Computed values

Within PET-OMat-S (machine-learned potential), BIn<sub>2</sub>N<sub>3</sub> (P3m1) is found to have a volume of 13 Å³ per atom.

BiNb<sub>2</sub>SbTi<sub>2</sub> (I4mm) was studied in r²SCAN, where its volume equals 21 Å³ per atom.

Li<sub>5</sub>PS (P4/mmm) was studied in r²SCAN, where its volume equals 14 Å³ per atom.

Within GGA-PBEsol, BaCu<sub>2</sub>EuF<sub>2</sub>Se<sub>2</sub> (P4mm) is found to have a volume of 18 Å³ per atom.

Within SOGGA, LaCoNiAs2 (P4/nmm) is found to have a volume of 16 Å³ per atom.

Al<sub>2</sub>La<sub>3</sub>O<sub>9</sub>Ti (P-3m1) was studied in r²SCAN, where its volume equals 11 Å³ per atom.

Within EAM (force field), delta-Ni<sub>3</sub>Ta (+2% uniaxial strain along [100]) is found to have a volume of 12 Å³ per atom. Experimentally, unstrained Ni3Ta (Pmmn) has a volume of 12.34 Å³/atom (diffraction).

Within PET-MAD-S 1.6 (machine-learned potential), AuCd<sub>5</sub>Ga<sub>4</sub> (R-3m) is found to have a volume of 20 Å³ per atom.

Fe<sub>3</sub>Ni<sub>5</sub> (R-3m) was studied in r²SCAN, where its volume equals 11 Å³ per atom.

O<sub>2</sub>Si (P2<sub>1</sub>/c) was studied in PET-OMAD-S (machine-learned potential), where its volume equals 16 Å³ per atom. Measurements on O2Si (P3221) find a volume of 12.54 Å³/atom (diffraction).

Within r²SCAN, Bi<sub>2</sub>MgO<sub>6</sub> (Cmmm) is found to have a volume of 13 Å³ per atom.

Within rev-vdW-DF2, PSe<sub>2</sub>Sn<sub>2</sub> (R-3m) is found to have a volume of 25 Å³ per atom.

tetragonal O<sub>3</sub>W (P4/ncc) (+1.5% uniaxial strain along [001]) was studied in PET-OMAD-S (machine-learned potential), where its volume equals 14 Å³ per atom. Experiment gives unstrained O3W (P4/ncc) a volume of 13.74 Å³/atom (diffraction).

Pt9AuSn2 (P4/mmm) was studied in PET-OMat-S (machine-learned potential), where its volume equals 17 Å³ per atom.

Within HSE06, CsSrSb (P63/mmc) is found to have a volume of 39 Å³ per atom.

Within EAM (force field), Fe<sub>6</sub>PdPt (C2/m) (P4/mmm order) is found to have a volume of 12 Å³ per atom.

TiSn3SSe7 (Pm) was studied in r2SCAN+rVV10, where its volume equals 25 Å³ per atom.

Within r²SCAN, Al<sub>4</sub>Ni<sub>2</sub>Rh (R-3m) is found to have a volume of 13 Å³ per atom.

Cs<sub>6</sub>NbTaTe<sub>8</sub> (P-43m) was studied in GGA-PBEsol, where its volume equals 46 Å³ per atom.

Within LDA, CdGe4Se5 (I4/mmm) is found to have a volume of 22 Å³ per atom.

C<sub>10</sub>F<sub>8</sub>N<sub>2</sub> (P2<sub>1</sub>/c) was studied in r2SCAN+D3(BJ), where its volume equals 13 Å³ per atom.

CoAl2 (I4/mmm) was studied in GGA-PBEsol, where its volume equals 13 Å³ per atom.

Within HSE06+D3, HI3 (P21/m) (at 1.5 GPa) is found to have a volume of 34 Å³ per atom.

Within HSE06, CuAu-ordered CuInS<sub>2</sub> (-0.5% uniaxial strain along [110]) is found to have a volume of 21 Å³ per atom. Experiment gives unstrained CuInS2 (I-42d) a volume of 21.22 Å³/atom (diffraction).